Computed values

Crystal	Space group	System	Theory	Remark	Result	experimental value
CeSeH	P6₃/mmc, hexagonal	As-for-Se substitution, 1 in every 8 substituted	GGA-PBEsol	-	unit-cell edge length a 3.954 angstrom; c-axis length 7.709 angstrom; average distance from the dopant site to its 12 nearest neighbors 2.976 angstrom; change in average atomic volume -0.637 %	-
Ba₂ZrCrO₆	I4/mmm, tetragonal	-	WC	-	mean density of states in a window of roughly ±0.4 eV centred on EF 0.313 states/eV per atom; spin polarization near EF 99.98 %; maximum atom-resolved spin moment 1.906 μ_B	-
Sr₂Cu	I4/mcm, tetragonal	(101) surface plane, thickness t = 7.7 Å	r2SCAN+SOC	-	mean density of states in a window of roughly ±0.2 eV centred on EF 0.716 states/eV per atom	-
Hf4S7Se	Cm	-	rVV10	-	atomic volume 23.1 Å³ per atom	-
Pd₄Ge	Cmmm, orthorhombic	(100) surface plane, thickness t = 4.0 Å	PET-MAD-S 1.6 (machine-learned potential)	-	specific surface energy 1.38 J/m^2	-
Sc₆S₅	C2/m, monoclinic	(110) surface plane, thickness t = 15.5 Å	r2SCAN meta-GGA	-	mean nearest-neighbour distance 2.511 angstrom; height difference between the highest and lowest nuclei in the film 14.33 angstrom; minimum interatomic distance 2.421 angstrom	-
spinel Mg₂VO₄	-	Nb-for-Mg substitution, 1 in every 8 substituted	GGA-PBEsol	-	unit-cell edge length a 8.400 angstrom; average distance from the dopant site to its 6 nearest neighbors 2.047 angstrom; change in average atomic volume 2.636 %	-
CaCuZnAl	R3m	-	PET-OMAD-S (machine-learned potential)	-	modulus of rigidity (Hill average) 33.46 GPa; Hill Young's modulus EH 82.86 GPa; C11 147.2 GPa; C12 43.09 GPa; C13 17.67 GPa; C33 67.37 GPa	-
Hf3Ti3VN7	R3m	Mo substituting for Hf (site 1 of 3), 11.1% Mo	SOGGA11	doubtful: the cells may differ in a second way, such as a distortion that only some of them made, so their differences needn't come from the stated change	mean density of states in a window of roughly ±0.4 eV centred on EF 0.393 states/eV per atom	-
rhombohedral nickel subsulphide	-	-	PET-OMat-S (machine-learned potential)	-	atomic volume 13.4 Å³ per atom	volume = 13.60 Å³/atom (diffraction)
Ce₂Fe₁₂Co₅	R3̄m, rhombohedral	neutral Ce on the Co site (10-fold site), 38-atom host supercell	r2SCAN meta-GGA	doubtful	mean density of states in a window of roughly ±0.4 eV centred on EF 0.953 states/eV per atom; spin polarization near EF -65.24 %; net spin magnetisation per cell 70.13 μ_B; maximum atom-resolved spin moment 2.829 μ_B	-
TiIrGe	Pnma, orthorhombic	(001) surface plane, thickness t = 11.0 Å	r2SCAN meta-GGA	-	mean density of states in a window of roughly ±0.2 eV centred on EF 0.610 states/eV per atom	-
CsNaTe	P4/nmm, tetragonal	(100) surface plane, thickness t = 5.2 Å	HSE06 hybrid DFT	-	calculated Eg 2.34 eV	-
Mn	P63/mmc	-	HSE06 hybrid DFT	-	mean density of states in a window of roughly ±0.2 eV centred on EF 0.671 states/eV per atom	-
Ti₄Cu₃Al	P4mm, tetragonal	Nb-for-Ti substitution (site 2 of 4), 1 in every 16 substituted	GGA-PBEsol	-	mean density of states in a window of roughly ±0.4 eV centred on EF 0.614 states/eV per atom	-
CaNi₄Ga₈	C2/m, monoclinic	Al-for-Ni substitution, 1 in every 8 substituted	BEEF-vdW	doubtful: it includes the strain energy of another functional's geometry	substitution energy E_sub 0.83 eV	-